Task: estimate the PET-OMAD-S (machine-learned potential) result for a 2D sheet of molybdenum tungsten sulfide (MoW2S6).
Answer: lowest optical phonon at the zone centre (negative if imaginary) 141.2 cm⁻¹

Q: What does LDA give for molybdenum rhenium sulfide (Mo3ReS8) in P-6m2, #187?
A: The density of states within about 0.4 eV of the Fermi level is 0.253 states/eV per atom.

Q: What does PBE give for L12 Ni3Ge?
A: The mean Fermi velocity is 1.625 10⁵ m/s.

Q: What does MACE-MPA-0 (machine-learned potential) give for the Co-Au-Al compound CoAuAl3 in P3m1, #156 (+1% [0001] uniaxial strain)?
A: The volume is 15 Å³ per atom.

Task: estimate the PBEsol result for the Co-Sn compound Co3Sn2 in R-3m, #166 ((0001) plane strained biaxially by +4.5%).
Answer: lattice constant a 5.446 Å, lattice constant c 18.24 Å, density 8.808 g/cm³, mean distance to the nearest neighbour 2.538 Å, shortest distance from Co to its first shell of neighbours 2.492 Å and longest distance from Co to its first shell of neighbours 2.867 Å

Task: estimate the PBE result for In2B in Pnnm.
Answer: volume 20 Å³ per atom

Q: What does HSE06@PBE give for sodium bismuth sulfide in R-3m, #166 (+1.6% (0001) biaxial strain, out-of-plane dimension fixed)?
A: The calculated band gap is 2.0 eV.
As measured, NaBiS2 (alloy, Fm-3m) has a band gap of 1.4 eV (nanostructure, optical absorption).

Q: What does PBEsol give for a sheet of InGaS2 (+1.5% uniaxial strain in its plane, at right angles to a shortest lattice vector) (remark: doubtful)?
A: The electron affinity is 4.3 eV.

Q: What does PBEsol give for sodium beryllium oxide (Na2Be2O3) in P21/c, #14 (shear strain of +2.25% between the [001] and [010] directions)?
A: The calculated band gap is 4.3 eV.

Q: What does LDA give for tetragonal lead titanate?
A: The energy relative to the I4/m structure is -10.82 meV/atom.

Task: estimate the GW (G0W0@PBEsol) result for cubic BaZrO3 in Pm-3m (+1.2% uniaxial strain along [111]).
Answer: calculated smallest direct gap 4.921 eV
When unstrained BaZrO3 (cubic perovskite, Pm-3m) is measured, the smallest direct gap is 4.86 eV (UV-visible transmittance).

Task: estimate the LDA result for CdI2-type magnesium chloride ((0001) plane strained biaxially by +0.5%) (remark: without LO-TO splitting).
Answer: highest zone-center phonon frequency 352 cm⁻¹

Task: estimate the r2SCAN+rVV10 result for GeBi3SbSe7 in P3m1, #156.
Answer: volume 27 Å³ per atom

Q: What does MACE-MPA-0 (machine-learned potential) give for indium aluminum gallium sulfide (In6AlGaS8) in Amm2, #38?
A: The formation energy is -0.6 eV per atom.

Q: What does PBE give for tin cadmium zinc oxide (SnCdZn2O4) in Pm, #6?
A: The density is 6.072 g/cm³, the mean distance to the nearest neighbour is 2.058 Å, the lattice constant a is 5.690 Å, the lattice constant b is 3.451 Å, the lattice constant c is 5.963 Å and the β of the conventional cell is 95.89 °.

Q: What does LDA give for the Co-Ag-Cu compound Co4AgCu3 in I4/mmm, #139 (+2.4% strain along [001], no Poisson relaxation)?
A: The net magnetic moment is 0.9 μB per atom.